First-principles data

[PBEsol] Na2AuPO4 in I-42m: E_form = -1.7 eV per atom
[HSE06] Zn7Se3Te4 in R3m: E_form = -0.7 eV per atom
[r2SCAN+rVV10] Sn2TiS2Se4 in P3m1: E_form = -0.8 eV per atom
[AM05] CoPd3Si8 in Pm-3m: E_form = -0.4 eV per atom
[r2SCAN] ZrTi2Pd3Si3 in P3m1: E_form = -0.7 eV per atom
[revTPSS] HfSiO4 in I41/amd: E_form = -3.2 eV per atom [observed: formation enthalpy = -2050 kJ/mol (powder, 298 K, drop solution calorimetry)]
[r2SCAN] Zn2Sb2O7 in C2/m: E_form = -1.4 eV per atom
[PET-MAD-S 1.6 (machine-learned potential)] V2Ta in P-3m1: E_form = 0.0 eV per atom
[MS0] In3GaP3Bi in Pmm2 (remark: doubtful: it includes the strain energy of another functional's geometry): E_form = -0.1 eV per atom
[PBEsol] BaPt2Zn2 in I4/mmm: E_form = -0.6 eV per atom
[PBEsol] K2ZrBr5I in I4mm: E_form = -1.7 eV per atom
[PBEsol] CrW2Ni9 in P-3m1: E_form = 0.0 eV per atom